DFT results

rocksalt titanium nitride in Fm3̄m, cubic, neutral point defect V_Ti, supercell size: 32 atoms; WC (remark: doubtful: the k-mesh, or the interpolation on it, may be too coarse); density of states within about 0.4 eV of the Fermi level: 0.421 states/eV per atom
rutile vanadium dioxide(100) slab in P4₂/mnm, tetragonal, 9.1 Å thick film; CHGNet 0.3.0 (machine-learned potential); surface energy: 0.48 J/m2
monoclinic C₂HfN₃Zr₄ in Cm, monoclinic, point defect Cl_C (next to 3 Hf and 3 Zr), 1 out of 6; PBE; lattice constant a: 5.746 Å; lattice constant b: 3.320 Å; lattice constant c: 13.57 Å; mean distance from the doped site to its 6 nearest neighbours: 2.601 Å; change in volume per atom: 3.057 %
rock-salt HfN in Fm-3m, (110) surface, 9.6 Å film; PET-MAD-S 1.6 (machine-learned potential); surface energy: 2.85 J/m2
tetragonal CFeO₂Sr in P4/mmm, tetragonal, point defect N_C, 25% N-doped; PBE; density of states within about 0.4 eV of the Fermi level: 0.417 states/eV per atom; spin polarisation near the Fermi level: -30.00 %; net spin moment of the cell: 7.45 μB; largest spin moment on one atom: 2.138 μB
orthorhombic ordered Si₀.₅Ge₀.₃₇₅Sn₀.₁₂₅ in Pmm2, orthorhombic; GFN1-xTB (tight binding); calculated gap between filled and empty levels: 0.143 eV
monoclinic ordered Hf₀.₅Ti₀.₅O₂(010) slab in Pc, monoclinic, 9.4 Å thick film; PBE (remark: doubtful: it includes the strain energy of another functional's geometry); surface energy: 0.86 J/m2
InGaAsSb in R3m, under +1.5% of biaxial strain in the (0001) plane (on the ordered crystal's own axes); LDA; lattice constant a: 4.332 Å; lattice constant c: 20.96 Å
MnCoGe in P63/mmc, (11-20) surface, 8.0 Å film; PBEsol; net moment: 1.16 μB/atom
tetragonal AsCaFe₂P in I4mm, tetragonal, neutral point defect P_As, supercell size: 25 atoms; LDA; density of states within about 0.4 eV of the Fermi level: 0.540 states/eV per atom
monoclinic BiS₃Sb in Cm, monoclinic; PBE+D3(BJ); volume: 24.2 Å³/atom
MoO3-II in P21/m, sheet, 2 layers; LDA; cleavage energy: 0.48 J/m2
rhombohedral ordered Mg₀.₄Zn₀.₆O in R3m, rhombohedral; PBE; energy of formation: -1.89 eV/atom
rhombohedral ordered Si₀.₅Ge₀.₅ in R3̄m, rhombohedral, point defect C_Ge, 1 out of 14; PBEsol; calculated widest gap near the Fermi level: 0.389 eV; calculated gap between filled and empty levels: 0.389 eV; vs expt.: Si0.5Ge0.5 (alloy, amorphous): optical gap = 1.45 eV (film, hydrogenated a-Si,Ge:H, about 50 at.% Ge, glow discharge, Tauc plot)
baddeleyite-type NOTa(001) slab, 10.1 Å thick film; MACE-MPA-0 (machine-learned potential); surface energy: 1.40 J/m2
orthorhombic nickel germanide(001) slab in Pnma, orthorhombic, 11.7 Å thick film; LDA; density of states within about 0.2 eV of the Fermi level: 0.506 states/eV per atom
orthorhombic ordered Ge₀.₅Sn₀.₅O₂(010) slab in Cmmm, orthorhombic, 10.0 Å thick film; LDA; electron affinity: 6.73 eV
orthorhombic HgMg₂SeTe₂ in Imm2, orthorhombic; PBEsol; lattice constant a: 4.489 Å; lattice constant b: 4.501 Å; lattice constant c: 18.71 Å; density: 5.125 g/cm³; mean distance to the nearest neighbour: 2.703 Å; shortest distance between two atoms: 2.597 Å
monoclinic CoGeIrSi in P2₁, monoclinic; MACE-MPA-0 (machine-learned potential); lowest optical phonon at the zone centre (negative if imaginary): 76.99 cm⁻¹
trigonal zinc silicon phosphide (ZnSiP₂) in P3m1, trigonal, (112̄0) facet, 7.5 Å thick film; PBE (remark: doubtful: it includes the strain energy of another functional's geometry); surface energy: 0.44 J/m2
Bi5SbSeTe8, neutral Bi-on-Te antisite (site 2 of 8) in a sheet, 30-atom cell; PBEsol (remark: doubtful); work function: 5.05 eV
orthorhombic CoMnSi in Pnma, orthorhombic; MACE-MPA-0 (machine-learned potential); volume: 12.0 Å³/atom; vs expt.: volume = 12.34 Å³/atom (diffraction)
Zn2TiO4 in P4322, Au substituting for Zn (6-fold site), 1 in 8; r2SCAN+rVV10; net spin moment of the cell: 1 μB; largest spin moment on one atom: 0.499 μB
monoclinic GeMg₂N₄Si in P2₁, monoclinic; r2SCAN; density: 3.828 g/cm³; mean distance to the nearest neighbour: 1.849 Å; lattice constant a: 5.386 Å; lattice constant b: 5.065 Å; lattice constant c: 6.530 Å; β of the conventional cell: 90.13 °